Calculated properties

1. LaThN$_{2}$I [P2$_{1}$/m], under 2 GPa pressure: HSE06 lattice constant a 7.375 Å, lattice constant b 4.254 Å, lattice constant c 8.273 Å, density 6.999 g/cm³, mean distance to the nearest neighbour 2.528 Å, shortest distance from La to its first shell of neighbours 2.377 Å
2. BaSr$_{3}$O$_{4}$ [Cmmm]: HSE06 lattice constant a 7.447 Å, lattice constant b 10.52 Å, lattice constant c 3.716 Å, density 5.296 g/cm³, mean distance to the nearest neighbour 2.605 Å
3. ScHf2N3 [P-3m1]: r2SCAN lattice constant a 3.192 Å, lattice constant c 7.822 Å, density 10.68 g/cm³, mean distance to the nearest neighbour 2.249 Å
4. W$_{4}$GeSi$_{7}$ [P4mm]: r2SCAN lattice constant a 4.563 Å, lattice constant c 7.849 Å, density 10.21 g/cm³, mean distance to the nearest neighbour 2.586 Å
5. Cu$_{10}$InSn [C2/m], under biaxial strain of -1.6% in the (010) plane: r2SCAN lattice constant a 7.616 Å, lattice constant b 7.852 Å, lattice constant c 5.522 Å, density 9.303 g/cm³, mean distance to the nearest neighbour 2.516 Å, shortest distance from Sn to its first shell of neighbours 2.613 Å
6. ZrTi$_{2}$TaN$_{4}$ [P2/m]: r2SCAN lattice constant a 5.344 Å, lattice constant b 3.090 Å, lattice constant c 5.350 Å, density 8.447 g/cm³, mean distance to the nearest neighbour 2.155 Å, β of the conventional cell 109.4 °
7. LuMoO$_{4}$Cl [P$\bar{1}$]: HSE06 lattice constant a 5.914 Å, lattice constant b 6.451 Å, lattice constant c 6.895 Å, density 5.192 g/cm³, mean distance to the nearest neighbour 1.952 Å; vs lab value: a = 5.914, c = 6.814 Å (on the paper's own axes)
8. Cd$_{3}$In$_{2}$GaP$_{3}$Se$_{3}$ [Cm], under 1 GPa pressure: HSE06 lattice constant a 7.168 Å, lattice constant b 12.42 Å, lattice constant c 7.331 Å, density 5.200 g/cm³, mean distance to the nearest neighbour 2.496 Å, shortest distance from Cd to its first shell of neighbours 2.527 Å
9. Sc$_{2}$InGaO$_{6}$ [P$\bar{3}$m1]: HSE06 lattice constant a 3.370 Å, lattice constant c 12.42 Å, density 5.038 g/cm³, mean distance to the nearest neighbour 2.066 Å, shortest distance from O to its first shell of neighbours 1.946 Å, longest distance from O to its first shell of neighbours 2.211 Å
10. Be$_{2}$ZnHgS$_{4}$ [P$\bar{4}$2m], under biaxial strain of +0.5% in the (001) plane: r2SCAN lattice constant a 5.223 Å, lattice constant c 5.369 Å, density 4.673 g/cm³, mean distance to the nearest neighbour 2.227 Å, shortest distance from Zn to its first shell of neighbours 2.349 Å, longest distance from Zn to its first shell of neighbours 2.349 Å
11. SrMgPdSn2 [F222]: r2SCAN lattice constant a 6.440 Å, lattice constant b 6.441 Å, lattice constant c 12.07 Å, density 6.045 g/cm³, mean distance to the nearest neighbour 2.927 Å, mean distance from Sn to its 5 nearest neighbours 2.793 Å
12. Mg$_{2}$Sc$_{2}$Zn [I4/mmm]: r2SCAN lattice constant a 3.194 Å, lattice constant c 20.82 Å, density 3.188 g/cm³, mean distance to the nearest neighbour 2.988 Å, mean distance from Zn to its 8 nearest neighbours 2.878 Å
13. InAlSb2 [P3m1], -2.25% biaxial strain in the (0001) plane: r2SCAN lattice constant a 4.386 Å, lattice constant c 7.484 Å, density 5.133 g/cm³, mean distance to the nearest neighbour 2.697 Å, shortest distance from Sb to its first shell of neighbours 2.672 Å, longest distance from Sb to its first shell of neighbours 2.827 Å
14. skutterudite cobalt triantimonide, under 0.5 GPa pressure: r2SCAN lattice constant a 9.040 Å, density 7.628 g/cm³, mean distance to the nearest neighbour 2.523 Å, shortest distance from Sb to its first shell of neighbours 2.523 Å, longest distance from Sb to its first shell of neighbours 2.523 Å, change in volume -0.525 %; vs lab value: CoSb3 (skutterudite, Im-3) at ambient pressure: a = 9.039 Å (298 K), density 7.64 g/cm³
15. InBiO$_{2}$ [P6$_{3}$/mmc]: r2SCAN lattice constant a 3.352 Å, lattice constant c 13.81 Å, density 8.789 g/cm³, mean distance to the nearest neighbour 2.255 Å
16. monoclinic intermetallic Au2AgCoIn2 [No. 5]: PBEsol (remark: not the ground state; doubtful) lattice constant a 9.092 Å